Simulation summary

Within PET-OMAD-S (machine-learned potential), Hf2Ta3Pt (space group R-3m) is found to have a V/N of 18.7 Å³/atom. tetragonal AlTlPAs (space group P-4m2, No. 115) was studied in r²SCAN, where its V/N equals 25.0 Å³/atom. Within HSE, Zr2PdAu3Al2 (space group P3m1) is found to have a V/N of 18.0 Å³/atom. cubic CuMoTiZr (space group F-43m, No. 216) was studied in r²SCAN, where its V/N equals 16.4 Å³/atom. trigonal AlGa5N6 (space group P3m1, No. 156) was studied in r²SCAN, where its V/N equals 11.2 Å³/atom. Within r²SCAN+D4, monoclinic La6Te4SO (space group C2/m, No. 12) is found to have a V/N of 29.2 Å³/atom. Within BEEF-vdW, tetragonal Ag3Pt (space group P4/mmm, No. 123) is found to have a V/N of 17.7 Å³/atom. triclinic Sc3In3Sn2GeAl3 (space group P-1, No. 2) was studied in GGA-PBEsol, where its V/N equals 20.2 Å³/atom. trigonal Co2ZrLaGe2 (space group P-3m1, No. 164) was studied in optPBE-vdW, where its V/N equals 18.7 Å³/atom. Within BLYP, trigonal Cu2LaMgGe2 (space group P-3m1, No. 164) is found to have a V/N of 19.9 Å³/atom. Within rVV10, monoclinic Li2TeI4Br2 (space group C2, No. 5) is found to have a V/N of 32.9 Å³/atom. Sc4Ir2Au (space group R-3m) was studied in HSE, where its V/N equals 19.2 Å³/atom. monoclinic SnSi6C (space group Pm, No. 6) was studied in r²SCAN, where its V/N equals 18.6 Å³/atom. Within PET-MAD-S 1.6 (machine-learned potential), SnSi7 (space group P3m1) (+1.2% biaxial strain in the (0001) plane) is found to have a V/N of 22.2 Å³/atom. Within HSE, monoclinic Rh3YLa2C6 (space group C2, No. 5) is found to have a V/N of 14.3 Å³/atom. orthorhombic BGaAl3As5 (space group Imm2, No. 44) was studied in GGA-PBEsol, where its V/N equals 20.8 Å³/atom. Within r²SCAN, trigonal ordered CdSe0.5Te0.5 (space group P3m1, No. 156) is found to have a V/N of 32.0 Å³/atom. Within r²SCAN+D3(BJ)-ATM, tetragonal Sc2CuAgSe4 (space group I-42m, No. 121) is found to have a V/N of 25.4 Å³/atom. Within SevenNet-l3i5 (machine-learned potential), KNaCs2Se2 (space group P4mm) is found to have a V/N of 41.3 Å³/atom. orthorhombic ordered Hf3Te0.5Se1.5 (space group Amm2, No. 38) (under biaxial strain of +1.5% in the (001) plane) was studied in r²SCAN+D3(BJ), where its V/N equals 22.5 Å³/atom. Within GGA-PBEsol, MgAgP (space group P4/nmm) is found to have a V/N of 17.3 Å³/atom. trigonal Ga2AlLi3O6 (space group P-31m, No. 162) was studied in MACE-MPA-0 (machine-learned potential), where its V/N equals 9.1 Å³/atom. Measurements on unstrained HfSiO4 (I41/amd) find a volume of 10.73 Å³/atom (diffraction). Within HSE, hafnon (hafnium orthosilicate) (uniaxial strain ε = +1.5% along [001]) is found to have a V/N of 10.9 Å³/atom. orthorhombic TlLiNa2I4 (space group Cmmm, No. 65) was studied in PET-MAD-S 1.6+D3(BJ) (machine-learned potential), where its V/N equals 32.9 Å³/atom. Within r²SCAN, rhombohedral Hf3N2 (space group R3m, No. 160) is found to have a V/N of 13.9 Å³/atom. Al4AsSbBi2 (space group P2/m) was studied in DFT-LDA, where its V/N equals 22.5 Å³/atom. tetragonal CuIr (space group P4mm, No. 99) was studied in HSE12, where its V/N equals 13.1 Å³/atom. Within optB88-vdW, tetragonal NbRb3O4 (space group I4/mmm, No. 139) is found to have a V/N of 18.5 Å³/atom. rhombohedral RhLa2 (space group R-3m, No. 166) (under biaxial strain of -1.6% in the (0001) plane) was studied in DFT-LDA (remark: doubtful: it relaxed to a cell whose proportions differ from the given one's by over 8%), where its V/N equals 28.1 Å³/atom. Within MS1, cubic Cd3Ca (space group Pm-3m, No. 221) is found to have a V/N of 24.7 Å³/atom. rhombohedral IrV3GeSi3 (space group R3, No. 146) was studied in GGA-PBEsol, where its V/N equals 13.2 Å³/atom. Within PET-MAD-S 1.6 (machine-learned potential), rhombohedral HgPbK2Cl6 (space group R3, No. 146) is found to have a V/N of 30.9 Å³/atom.